Calculated properties

compound; space group; system; method; V/N [A^3/atom]; experiment
orthorhombic Ge2ON2; Cmc21, no. 36; -; HSE06; 13.9; volume = 13.68 Å³/atom (diffraction)
orthorhombic Dy2Ni2Zn; Cmmm, no. 65; -; r²SCAN; 18.7; -
tetragonal Mg3Ir4Sn; I4/mmm, no. 139; -; r²SCAN; 15.2; -
tetragonal ZrTaN; P4/nmm, no. 129; NM calculation; r²SCAN+rVV10; 14.4; -